Simulation summary

compound; symmetry; case; expt.; method; remark; result
Pb2Li2STeF2; P4mm, no. 99; -; -; HSE06+BSE; -; median photon energy of the optical transitions 4.314 eV
AuIn4; I41/a, no. 88; -; -; PBEsol; -; cell volume per atom 23.9 Å³/atom
Mg2SnSiN4; I-4, no. 82; -1.5% biaxial strain in the (001) plane; -; r2SCAN; -; "energy relative to the unstrained structure 2.927 meV/atom; mean in-plane stress σ∥ (positive = tensile) -2.628 GPa"
magnesium metagermanate; Pnma, no. 62; on the lattice of MgSiO3; unstrained MgGeO3 (ilmenite structure, R-3): longitudinal speed of sound = 7.97 km/s (polycrystal), transverse speed of sound = 4.21 km/s (polycrystal); r2SCAN; -; "Hill shear modulus 171.6 GPa; VRH Young's modulus 442.8 GPa; Hill-averaged Poisson ratio 0.291; longitudinal sound velocity vl (polycrystalline) 9.897 km s⁻¹; aggregate shear-wave velocity VS 5.376 km s⁻¹"
TaWSn2S8; P3m1; -; -; HSE06+D3(BJ); -; near-Fermi-level density of states (DOS, window half-width ≈ 0.4 eV) 0.164 states/eV per atom
Nb2Co3Cu; R-3m, no. 166; -; -; PBEsol; -; bulk modulus 242 GPa
Ta4Mn; I4/m, no. 87; -; -; PET-OMat-S (machine-learned potential); -; cell volume per atom 16.8 Å³/atom
Mn2Fe3In3; Pmmm, no. 47; -; -; r2SCAN; -; magnetic moment per atom 1.89 μB per atom
Au3Cu; Pm-3m, no. 221; -; volume = 15.76 Å³/atom (diffraction); EAM (force field); -; cell volume per atom 15.3 Å³/atom
SbVO4; Cmc21; on the lattice of SbNbO4; -; HSE06; -; calculated minimum direct band gap 3.351 eV
CdTiN2; P3m1; on the lattice of ZnTiN2; -; r2SCAN; doubtful; effective mass of electrons 0.99 m_e
TiZr2C2; Immm, no. 71; -; -; SevenNet-0 (machine-learned potential); -; bulk modulus 155 GPa